We ran PBE on TiNbGeSi3 in C2 (-0.5% uniaxial strain along [100]) and found that its theoretical band gap is 0.0 eV.
When HfMg₇ in Fm-3m is calculated with PBEsol, the theoretical band gap is 0.0 eV.
We ran HSE03 on AlIn₂ScN₄ in P-42m (lattice fixed to that of ScGa₂AlN₄) and found that its theoretical band gap is 2.8 eV.
We ran PBE0 on Tl₃B₂Ta₂NbO₁₂ in Amm2 and found that its theoretical band gap is 3.7 eV.
We ran revPBE+D3(BJ) on aluminium nitride (under uniaxial strain of +3% in the [11-20] direction, other dimensions fixed) and found that its theoretical band gap is 4.1 eV. Experiment gives unstrained AlN (adamantine, P63mc) a band gap of 6.2 eV (300 K).
We ran PBE0@PBE on B8N7P in Fmm2 and found that its theoretical band gap is 3.6 eV.
When hafnium dioxide in Pca2₁ (uniaxial strain ∥ [100]: +2.4%) is calculated with HSE06@PBE, the theoretical band gap is 6.3 eV. Measurements on unstrained HfO2 (phase not stated) find a band gap of 5.5 eV (bulk).
When MoW₂NbSe₈ in P-6m2 is calculated with r2SCAN, the theoretical band gap is 0.0 eV.
We ran r²SCAN0 on zirconium oxide in Pca2₁ (under uniaxial strain of +1.6% in the [001] direction, other dimensions fixed) and found that its theoretical band gap is 6.5 eV. Experiment gives unstrained ZrO2 (phase not stated) a band gap of 5.8 eV (indirect).
When WSSe in P-6m2 (lattice fixed to that of ReSSe) is calculated with r²SCAN+D3(BJ), the theoretical band gap is 0.3 eV. Measurements on WSSe (P3m1) find an optical gap of 1.84 eV (film, 1 layer, photoluminescence band centre).
When NbZr₂Hf₂C₃N₂ in Imm2 (under biaxial strain of -4.5% in the (100) plane) is calculated with PBEsol, the theoretical band gap is 0.0 eV.
We ran PBE0 on Ti₂LaKO₆ in P4/mmm (+1.2% shear deformation between [100] and [001]) and found that its theoretical band gap is 4.1 eV.
When Al₂Ba₃Si₂ in Immm (under biaxial strain of +1% in the (001) plane) is calculated with PBEsol, the theoretical band gap is 0.0 eV.
We ran PBEsol on Rb₄SeS₄ in P-43m and found that its theoretical band gap is 1.4 eV.
We ran HSE06@PBE on ZnCdGe₂O₆ in R3 and found that its theoretical band gap is 3.6 eV.
When ordered In₀.₂₅Al₀.₇₅P in Pm (at a pressure of 0.5 GPa) is calculated with HSE06@PBE, the theoretical band gap is 2.3 eV.
When TiHf₂S₃Se₃ in Cm (under biaxial strain of -1.5% in the (001) plane) is calculated with HSE06, the theoretical band gap is 0.7 eV.
We ran PBE on AlGaAsSb in P3m1 (uniaxial strain ∥ [1-100]: +1.2%) and found that its theoretical band gap is 0.0 eV.
When Ni₂AsBr in P-4m2 (uniaxial strain ∥ [100]: +1.2%) is calculated with AM05+U (remark: doubtful: the gap is so narrow that the bands may be crossed or inverted), the theoretical band gap is 0.1 eV.
When LaCuO3 in R-3c is calculated with WC, the theoretical band gap is 0.0 eV.
When HfVSiGe in Pmm2 (+3.6% biaxial strain in the (001) plane) is calculated with PBE, the theoretical band gap is 0.0 eV.
We ran PBE0@PBE on Ge₄SSe₂Te in Pm (uniaxial strain ∥ [100]: +2.4%) (remark: doubtful: the k-points may have missed a band edge, or a crossing of bands) and found that its theoretical band gap is 1.8 eV.
We ran PBE on perovskite potassium trifluorozincate (uniaxial strain ∥ [001]: -1.5%) and found that its theoretical band gap is 3.6 eV.
When CdSiCS in P3m1 (under uniaxial strain of -1.5% in the [0001] direction, other dimensions fixed) is calculated with GW (G0W0@PBEsol), the theoretical band gap is 1.6 eV.